According to r²SCAN+rVV10, Li2Ca3N6 in P6_3/mcm has an E_f of -0.62 eV/atom.
According to DFT (r2SCAN), LiSr3TaO6 in R-3c has an E_f of -3.08 eV/atom.
According to DFT-PBE, Li4Si in I4/mmm has an E_f of 0.02 eV/atom.
According to r²SCAN+rVV10, K2CoIO6 in R3 has an E_f of -1.19 eV/atom.
According to r²SCAN+rVV10, CsAsO2 in Ima2 has an E_f of -1.60 eV/atom.
At the DFT (r2SCAN) level, SrCuGe in P-6m2 shows an E_f of -0.46 eV/atom.
At the r²SCAN+rVV10 level, Ti2O3(C2O4) in P-1 shows an E_f of -2.31 eV/atom.
According to r²SCAN+rVV10, AgBr5Cl4 in I4/m has an E_f of -0.14 eV/atom.
At the optB86b-vdW level, Ca3Sb2I6 in R-3m shows an E_f of -1.33 eV/atom.
According to DFT (r2SCAN), CaBi in P6_3/mmc has an E_f of -0.77 eV/atom.
According to DFT (r2SCAN), CsTaF6 in Pa-3 has an E_f of -3.51 eV/atom.
At the DFT (LDA) level, NbMoIr5Pt in Amm2 shows an E_f of -0.48 eV/atom.
At the DFT (r2SCAN) level, MgGe(PO4)2 in C2/m shows an E_f of -2.38 eV/atom.
At the rev-vdW-DF2 level, Pb2MoO5 in C2/m shows an E_f of -1.76 eV/atom. As measured, Pb2MoO5 (C2/m) has a formation enthalpy of -1.651 eV/atom (298.15 K, solution calorimetry).
According to r²SCAN+rVV10, NaCuTe in P6_3/mmc has an E_f of -0.57 eV/atom.
At the r²SCAN+rVV10 level, perovskite KMgF3 shows an E_f of -3.62 eV/atom.
According to r²SCAN+rVV10, KInO in C2/m has an E_f of -1.29 eV/atom.
At the DFT (r2SCAN) level, CsLiBi2 in R-3m shows an E_f of -0.36 eV/atom.
At the r²SCAN+rVV10 level, ThCo2Si2 in I4/mmm shows an E_f of -0.75 eV/atom.
At the hybrid DFT (HSE06) level, Sr3SiO in R-3c shows an E_f of -1.36 eV/atom.
At the DFT (r2SCAN) level, Mg2TeO4F2 in C2/m shows an E_f of -2.41 eV/atom.
According to DFT (r2SCAN), ReAlSi in C2/m has an E_f of -0.46 eV/atom.
According to r²SCAN+rVV10, NaIn3Se3 in Pnnm has an E_f of -0.76 eV/atom.
According to DFT (r2SCAN), MgHgPb in P4/nmm (no spin) has an E_f of -0.01 eV/atom.
At the DFT-PBE level, LuSeF in Cmcm shows an E_f of -2.76 eV/atom.
At the DFT (r2SCAN) level, TiCu2P in Cmcm shows an E_f of -0.63 eV/atom.
At the DFT (r2SCAN) level, Zr2AsN in R-3m shows an E_f of -1.47 eV/atom.
According to DFT-PBEsol, Ca2La3Ge3 in P6_3/mcm has an E_f of -0.72 eV/atom.
At the DFT (r2SCAN) level, HfRe2 in Fd-3m shows an E_f of -0.39 eV/atom.
According to r²SCAN+rVV10, ZrRuAs in P-62m has an E_f of -0.96 eV/atom.
At the DFT (r2SCAN) level, Y3Ge3Si2 in P-62m shows an E_f of -0.75 eV/atom.
At the r²SCAN+rVV10 level, Tl9Te7 in I4/m shows an E_f of -0.27 eV/atom.